Computed values

## Ti4Nb2C3N3 (Pm)
DFT (PBEsol) results
E_f: -1.27 eV/atom

## AuIn2 (Fm-3m), (111) surface, 11.3 Å film
PBE+D3(BJ) results
work function: 4.04 eV

## HfTiSi2 (hafnium titanium silicide) (Pmc2_1), (010) facet, film 15.4 angstroms in thickness
WC results
remark: doubtful: it includes the strain energy of another functional's geometry
surface energy γ: 2.59 J/m2

## InGaAl2N4 (P-42m), Sn substituting for Ga, under +1% of biaxial strain in the (001) plane, 1 in 4
PET-OMat-S (machine-learned potential) results
substitution energy E_sub: 1.75 eV

## tungsten disulphide, substitutional vanadium on the W site in a sheet, 14.3% V doping
DFT-LDA results
work function: 5.93 eV

## rhombohedral chromium trichloride, substitutional Mn on the Cr site, 1 in every 8 substituted
r2SCAN+rVV10 results
remark: doubtful
calculated maximum gap around the Fermi energy: 1.834 eV
observed: undoped CrCl3 (R-3): optical gap = 1.76 eV (single crystal, low-temperature absorbance)

## CsGaS2-mC16 (C2/c), (001) surface, 8.3 Å film
DFT (PBE) results
surface energy γ: 0.36 J/m2

## InAl2N3 (Cmc21)
r2SCAN meta-GGA results
calculated electronic band gap: 2.23 eV

## WSSe (P-6m2), neutral W vacancy defect (next to 6 S), cell size N_atoms = 24
DFT-LDA results
remark: doubtful
net spin magnetic moment per cell: 0.445 μ_B
largest local magnetic moment (spin contribution): 0.047 μ_B

## intermetallic AuAg, (11-20) film, approximately 9 Å thick, {110} in cubic notation, with lithium replacing the outermost silver
WC results
density of states within about 0.2 eV of the Fermi energy: 0.327 states/eV per atom

## intermetallic Hf12CoAgBi4 (P-62m)
MACE-MPA-0 (machine-learned potential) results
Debye temperature derived from elastic moduli: 223.1 K

## intermetallic AlNi (C2/m)
vdW-DF-C09 results
remark: doubtful: it includes the strain energy of another functional's geometry
E_f: -0.45 eV/atom
observed: AlNi (Pm-3m): formation enthalpy = -133 kJ/mol (give or take 0.018, at room temperature, by solution calorimetry)

## TiNbO4 (titanium niobium oxide) (Cmmm), (100) facet, film 9.9 angstroms in thickness
DFT (PBE) results
work function: 4.92 eV

## lanthanum metal, (10-10) film, approximately 10 Å thick, with Li on the outermost La sites
DFT (PBEsol) results
work function: 3.23 eV

## LaYTe6 (lanthanum yttrium telluride) (Amm2)
DFT-LDA results
remark: doubtful
density of states within about 0.2 eV of the Fermi energy: 0.256 states/eV per atom

## LaYAl2O6 (P4/mmm)
DFT (PBE) results
crystallographic density Dx: 5.884 g/cm³
mean nearest-neighbour distance: 2.035 Å
average distance between La and its 12 nearest neighbours: 2.678 Å
average distance between Y and its 12 nearest neighbours: 2.644 Å